{"formula": "trigonal Ca2 Li2 Mg2 O5", "sg": "P-3m1", "xc": "MACE-MPA-0 (machine-learned potential)", "bulk modulus [GPa]": 118}
{"formula": "tetragonal Bi1 K1 O6 Ru2", "sg": "P4/mmm", "xc": "MACE-MPA-0 (machine-learned potential)", "bulk modulus [GPa]": 160}
{"formula": "rhombohedral Ag1 Br2 Cu1", "sg": "R3m", "xc": "SevenNet-l3i5 (machine-learned potential)", "bulk modulus [GPa]": 31}
{"formula": "orthorhombic Al1 W2", "sg": "Fmmm", "xc": "MACE-MPA-0 (machine-learned potential)", "bulk modulus [GPa]": 235}
{"formula": "Ge3Si3N8", "sg": "R-3m", "xc": "SevenNet-0 (machine-learned potential)", "bulk modulus [GPa]": 281}
{"formula": "trigonal Cd1 Se6 Zn5", "sg": "P3m1", "xc": "PET-OMAD-S (machine-learned potential)", "bulk modulus [GPa]": 59}
{"formula": "rhombohedral Ca2 Si1 Zn3", "sg": "R-3m", "xc": "PET-OMAD-S (machine-learned potential)", "bulk modulus [GPa]": 56}
{"formula": "TaNbV", "sg": "Imma", "xc": "PET-OMat-S (machine-learned potential)", "bulk modulus [GPa]": 179}
{"formula": "tetragonal Ga1 In1 N1 Sb1", "sg": "P4/mmm", "xc": "PET-OMat-S (machine-learned potential)", "bulk modulus [GPa]": 71}
{"formula": "NbP", "sg": "I41md", "observed": "bulk modulus = 207 GPa (synchrotron XRD in a diamond anvil cell)", "xc": "PET-OMAD-S (machine-learned potential)", "bulk modulus [GPa]": 176}
{"formula": "trigonal Ge3 Si2 Sn3", "sg": "P3m1", "xc": "PET-OMAD-S (machine-learned potential)", "bulk modulus [GPa]": 56}
{"formula": "trigonal Mo4 S1 Se4 Te3", "sg": "P3m1", "xc": "PET-OMat-S+D3(BJ) (machine-learned potential)", "bulk modulus [GPa]": 56}
{"formula": "2H-SiGe", "xc": "GFN1-xTB (tight binding)", "bulk modulus [GPa]": 76}
{"formula": "monoclinic Al2 Ga2 N5 Sc1", "sg": "C2/m", "xc": "PET-OMat-S (machine-learned potential)", "bulk modulus [GPa]": 218}
{"formula": "cubic Cd1 Mg3 O4", "sg": "Pm-3m", "xc": "DFT-LDA", "bulk modulus [GPa]": 168}
{"formula": "MgCo3O4", "sg": "P2/m", "xc": "PET-OMat-S (machine-learned potential)", "remark": "doubtful", "bulk modulus [GPa]": 153}